1. TaNbO₅ (Pm), -1.5% uniaxial deformation along [001]: MACE-MPA-0 (machine-learned potential) cell volume per atom 14.3 Å³/atom
2. In₃P₂As (P3m1): PET-OMat-S (machine-learned potential) cell volume per atom 27.5 Å³/atom
3. ZrNb₅C₆ (R32), under 3 GPa: SevenNet-l3i5 (machine-learned potential) cell volume per atom 12.0 Å³/atom
4. KFeTi2O6 (P4/mmm): DFT-PBE cell volume per atom 11.6 Å³/atom
5. indium metal (Im3̄m): DFT (LDA) cell volume per atom 25.1 Å³/atom; vs lab value: In (I4/mmm): volume 26.14 Å³/atom (diffraction)
6. Mg2Br3I (P3m1): PET-OMat-S+D3(BJ) (machine-learned potential) cell volume per atom 28.1 Å³/atom
7. wurtzite CuI (P63mc): DFT-PBE cell volume per atom 28.1 Å³/atom; vs lab value: volume 28.51 Å³/atom (diffraction)
8. RuNiGa2 (P4/mmm): PET-OMat-S (machine-learned potential) cell volume per atom 13.2 Å³/atom
9. GeSi₃ (P2/m), (001)-plane biaxial strain: +2.4%: Tersoff (force field) cell volume per atom 21.3 Å³/atom
10. Si₅C₇ (Cm), (010)-plane biaxial strain: -0.5%: SevenNet-l3i5 (machine-learned potential) cell volume per atom 10.8 Å³/atom
11. Ba₂TiSnO₆ (Fm3̄m): rigid-ion Morse (force field) cell volume per atom 13.4 Å³/atom
12. CaMgZn₄As₄ (P2/m), (001)-plane biaxial strain: -2.4%: PET-OMAD-S (machine-learned potential) cell volume per atom 18.9 Å³/atom